YCu [Cmcm] by HSE06 → volume 22.0 Å³/atom
cadmium orthogermanate [Pbam], same cell size and shape as Cd₂SnO₄ by MN12-SX → calculated band gap 1.62 eV; vs measured: unstrained Cd2GeO4 (amorphous): optical gap 3.4 eV
AlSCl [R3m], +0.8% [11-20] uniaxial strain by HSE06+D3 → mean transverse strain -0.175 %
In₂Ga₃N₅ [R3m], +1% [11-20] uniaxial strain by r2SCAN → volume 13.1 Å³/atom
GaAl4As2Sb3 [I-4m2], -0.5% biaxial strain in the (001) plane by PBEsol → hole mass (harmonic mean over directions) 0.164 m_e, energy relative to the unstrained cell 0.387 meV/atom, mean in-plane stress, positive in tension -0.449 GPa
Ag₄CuAl₅ [P4/mmm], same cell size and shape as Rh₄CuAl₅ by WC → density of states within about 0.2 eV of the Fermi level 0.316 states/eV per atom
alpha-quartz SiO2 [P3221] by HSE06 → calculated smallest direct gap 8.033 eV, median energy of the optical transitions 15.87 eV; vs measured: SiO2 (P42/mnm): optical gap 8.75 eV (single crystal, 290 K, optical absorption threshold)
Y₆IrO₁₂ [R-3] by MACE-MPA-0 (machine-learned potential) (remark: without LO-TO splitting) → top optical phonon 626 cm-1